- K2NaCuF6 (Fm-3m), Au substituting for Cu, 1 in 4: r2SCAN meta-GGA theoretical largest energy gap near the Fermi level 3.476 eV, theoretical energy separation between the highest filled and lowest empty states 0.000 eV
- CsIO₃ (Pmn2₁, No. 31), S-for-O substitution (5-fold site), 1-in-18 replacement: optB88-vdW theoretical largest energy gap near the Fermi level 2.959 eV, theoretical energy separation between the highest filled and lowest empty states 2.959 eV; vs measured: undoped CsIO3 (R3m): band gap 4.2 eV (powder)
- NaCuZr₂F₁₁ (P1̄, No. 2): HSE06 hybrid DFT (remark: doubtful) theoretical largest energy gap near the Fermi level 5.089 eV
- Ga5AlP2Sb4 (P1), neutral P-on-Sb antisite (next to 4 Ga), 24-atom cell: HSE06 hybrid DFT theoretical largest energy gap near the Fermi level 1.085 eV, theoretical energy separation between the highest filled and lowest empty states 1.085 eV
- Li₂SnGeS₄ (Cm, No. 8), Ga-for-Sn substitution, 1-in-4 replacement: r²SCAN+rVV10 (remark: doubtful) theoretical largest energy gap near the Fermi level 0.782 eV
- KIO₂F₂ (Pca2₁, No. 29), Ir-for-I substitution, 1-in-4 replacement: DFT-LDA (remark: doubtful: the moment doesn't fit the electron count, so bands are partly filled on this k-mesh) theoretical largest energy gap near the Fermi level 1.210 eV, theoretical energy separation between the highest filled and lowest empty states 0.000 eV
- SnGe₅Si₂ (Pmm2, No. 25): HSE06 hybrid DFT theoretical largest energy gap near the Fermi level 0.526 eV, theoretical energy separation between the highest filled and lowest empty states 0.526 eV
- RhBiS (P2₁3, No. 198), Te-for-Bi substitution, 1-in-8 replacement: HSE06 hybrid DFT theoretical largest energy gap near the Fermi level 0.856 eV, theoretical energy separation between the highest filled and lowest empty states 0.000 eV
- Ca2SeTe (P4/mmm), As substituting for Se, 10% As: r2SCAN meta-GGA theoretical largest energy gap near the Fermi level 1.420 eV, theoretical energy separation between the highest filled and lowest empty states 0.364 eV
- Li₂LaBiSe₄ (P2/m, No. 10), Sb-for-Se substitution (next to 2 Bi, 1 La and 3 Li), 1-in-16 replacement: HSE12 theoretical largest energy gap near the Fermi level 0.536 eV, theoretical energy separation between the highest filled and lowest empty states 0.000 eV
- CdHgZn₆Te₈ (Cm, No. 8), neutral native Cd interstitial, 32-site supercell: HSE06 hybrid DFT theoretical largest energy gap near the Fermi level 1.107 eV, theoretical energy separation between the highest filled and lowest empty states 1.107 eV
- GeBi₂Te₄ (R3̄m, No. 166): r²SCANh theoretical largest energy gap near the Fermi level 1.128 eV, theoretical energy separation between the highest filled and lowest empty states 1.128 eV; vs measured: band gap 0.18 eV